La3Ti4O12 [Amm2] by r²SCAN+D3(BJ) => electronic density of states near the Fermi level (within about 0.4 eV) 0.247 states/eV per atom
CaMg₈Al₄ [C2/m], neutral magnesium-site vacancy (12-fold site), 26-atom cell by r2SCAN meta-GGA => electronic density of states near the Fermi level (within about 0.4 eV) 0.385 states/eV per atom
Ti₄Co₇Ge₆ [Im3̄m] by r²SCAN+SOC => electronic density of states near the Fermi level (within about 0.4 eV) 0.736 states/eV per atom
V4Al5 [I4/mmm], Nb substituting for V, 1 in 12 by HSE06 hybrid DFT => electronic density of states near the Fermi level (within about 0.4 eV) 0.436 states/eV per atom
VMoRu [P4/nmm], chromium on the vanadium site, 1 in 8 by HSE06 hybrid DFT => electronic density of states near the Fermi level (within about 0.4 eV) 0.510 states/eV per atom
UAu₂ [P6/mmm] by r2SCAN meta-GGA (remark: not the ground state) => electronic density of states near the Fermi level (within about 0.4 eV) 1.081 states/eV per atom, spin polarization ratio near the Fermi energy 42.09 %, maximum site-projected spin moment 2.466 μ_B; vs expt.: ordered moment = 1 μB (for U, 2 K, magnetometry and neutron diffraction)
MoAg3S4 [Fmm2] by GGA-PBEsol => electronic density of states near the Fermi level (within about 0.4 eV) 0.409 states/eV per atom
TiNi2Al5 [I4/mmm] by r²SCAN+rVV10 => electronic density of states near the Fermi level (within about 0.4 eV) 0.316 states/eV per atom
K₂NbSnO₆ [Fm3̄m] by WC => electronic density of states near the Fermi level (within about 0.4 eV) 0.495 states/eV per atom
SrReSi [P4/nmm] by r2SCAN meta-GGA => electronic density of states near the Fermi level (within about 0.4 eV) 0.754 states/eV per atom
YCu4P2 [P42/mnm], neutral Y vacancy, 28-atom cell by HISS => electronic density of states near the Fermi level (within about 0.4 eV) 0.129 states/eV per atom
ZrRhAs [Pnma] by HISS (remark: doubtful: the average over energy may be far from the value at the Fermi level itself, and can even change the other way) => electronic density of states near the Fermi level (within about 0.4 eV) 0.127 states/eV per atom